Simulation summary

compound, symmetry, system, lab value, theory, remark, mean atomic volume [Å³ per atom]
Y-Pd compound YPd, Cmcm, -, -, PBEsol, -, 21.6
CuInAl3GaO8, R3m, -, -, PBEsol, -, 10.2
cadmium zinc oxide CdZn₃O₄, P4̄m2, +0.5% [001] uniaxial strain, -, r²SCAN, -, 12.8
strontium calcium aluminum arsenide SrCa₂Al₂As₄, C2/m, -, -, HSE06, -, 26.6
Cr2S3Se, P3m1, -, -, LDA, -, 16.0
ytterbium niobium oxide Yb₆NbO₁₂, R3̄, -, -, r²SCAN, doubtful: two programs disagree under PBEsol, 12.9
MgCdZn2S4, R3m, -, -, r²SCAN, -, 21.7
Ga4BAs5, I-4m2, -, -, PBEsol, -, 20.6
Mg5ZnO6, P31m, -, -, PET-OMAD-S (machine-learned potential), -, 11.9
laitakarite (Bi₄Se₃), -, -3% [11̄00] uniaxial strain, unstrained Bi4Se3 (R-3m): volume 30.08 Å³/atom (diffraction), MACE-MPA-0+D3(BJ) (machine-learned potential), -, 29.9
platinum boride PtB, I4/mmm, -, PtB (P63/mmc): volume 9.91 Å³/atom (diffraction), HSE06, -, 13.5
Sr2ScIn3O8, Cm, -, -, r²SCAN, -, 13.2
perovskite GdScO₃, -, -1% [001] uniaxial strain, unstrained GdScO3 (Pnma): volume 12.47 Å³/atom (diffraction), rigid-ion Morse (force field), -, 12.6
Cu2ZnSnSeTe3, Cm, -, -, PBEsol, -, 26.6
orthorhombic LaLuO₃, -, -, -, r2SCAN+SOC, -, 14.6
Rb2HfCl2I4, C2/m, -0.5% uniaxial strain along [100], -, vdW-DF-cx, -, 36.9